| crystal | space group | lab value | functional | formation energy [eV per atom] |
|---|---|---|---|---|
| LiRhCu | P3m1, #156 | - | DFT (PBE) | -0.07 |
| Zr3C2 | Fddd, #70 | - | r2SCAN meta-GGA | -0.89 |
| Li6MgO4 | R-3m, #166 | - | r2SCAN meta-GGA | -2.14 |
| VRuAs | F-43m | - | DFT (PBEsol) | -0.35 |
| ordered Mg0.5Zn0.5S | I-42d, #122 | - | r2SCAN meta-GGA | -1.30 |
| potassium bismuth disulfide | P4_122, #91 | - | r2SCAN+rVV10 | -0.89 |
| TlCuTiTe3 | P2_1/m, #11 | - | r2SCAN meta-GGA | -0.56 |
| Si(OH)2F2 | P2_1/c, #14 | - | r2SCAN+rVV10 | -2.35 |
| KScH3 | Pm-3m, #221 | - | r2SCAN meta-GGA | -0.35 |
| dimercury difluoride | I4/mmm, #139 | formation enthalpy -246.2 kJ/mol (298 K) | r2SCAN+D4 | -1.37 |
| delafossite CuNbN2 | - | - | r2SCAN meta-GGA | -0.58 |
| Ca3MgTiN4 | P-1, #2 | - | r2SCAN meta-GGA | -1.31 |
| TlAu(CN)4 | C2/m, #12 | - | r2SCAN meta-GGA | 0.49 |
| Ru3Rh3Ge8 | I-4, #82 | - | r2SCAN meta-GGA | -0.38 |
| Te2O3F2 | Pmn2_1, #31 | - | r2SCAN+D4 | -1.45 |
| C54-titanium disilicide | - | formation enthalpy -171 kJ/mol (solute-solvent drop calorimetry) | rev-vdW-DF2 | -0.55 |
| ZrTa2AlC2 | P63/mmc | - | r2SCAN meta-GGA | -0.74 |
| ThCoBeGa2 | I4mm, #107 | - | r2SCAN meta-GGA | -0.35 |
| LiSrH2I | Cmcm, #63 | - | r2SCAN meta-GGA | -0.96 |
| ordered Rb0.5Li0.5CuCl2 | I222, #23 | - | r2SCAN+rVV10 | -1.40 |
| BaCaPCl | R3m | - | r2SCAN+rVV10 | -1.94 |
| RbInO2 | R-3m | - | r2SCAN meta-GGA | -1.74 |
| ordered Na0.5Li0.5NbN2 | R-3m, #166 | - | r2SCAN meta-GGA | -1.04 |
| BaBi2Sb | P4/mmm, #123 | - | DFT (PBEsol) | -0.53 |